Calculations on the neodymium tungsten oxide Nd6WO12 (R-3) with r²SCAN shifted to the HSE06 gap yield a long-wavelength refractive index of 2.05, an optical dielectric constant of 4.19, a real refractive index (589 nm) of 2.09, a long-wavelength birefringence of 0.039, a 589 nm birefringence of 0.042 and an Abbe's number of 30. In the lab, LaTaO4 (monoclinic P21/c) shows an electronic permittivity of 4.63 (ceramic, 300 K, infrared reflectivity fit). With r²SCAN shifted to the HSE06 gap, we obtain for LaTaO4 (C2/c) a long-wavelength refractive index of 2.03, an optical dielectric constant of 4.14, a real refractive index (589 nm) of 2.07, a long-wavelength birefringence of 0.071, a 589 nm birefringence of 0.077 and an Abbe's number of 41. With r²SCAN+rVV10 shifted to the HSE06 gap, we obtain for the rubidium lithium arsenide Rb2LiAs (Cmcm) a long-wavelength refractive index of 2.41, an optical dielectric constant of 5.80, a real refractive index (589 nm) of 2.89, a long-wavelength birefringence of 0.039, a 589 nm birefringence of 0.057 and a photon energy at which the direct absorption coefficient reaches 1 μm⁻¹ of 1.60 eV. Calculations on the rubidium lithium thorium sulfide Rb2Li2ThS4 (C2/m) with r²SCAN+rVV10 shifted to the HSE06 gap yield a long-wavelength refractive index of 2.08, an optical dielectric constant of 4.33, a real refractive index (589 nm) of 2.16, a long-wavelength birefringence of 0.079, a 589 nm birefringence of 0.096 and an Abbe's number of 17.